Computed values

formula & symmetry & measured & functional & Vickers hardness (empirical estimate) [GPa] & longitudinal speed of sound in a polycrystal [km/s] & transverse speed of sound in a polycrystal [km/s] & elastic Debye temperature [K] \\
\hline
spinel tin nitride & - & Vickers hardness 11 GPa (load 1 N) & DFT (PBEsol) & 14.85 & 6.447 & 3.646 & 510.6 \\
B4As3P & P-43m & - & DFT (PBEsol) & 20.45 & 8.319 & 5.342 & 741.3 \\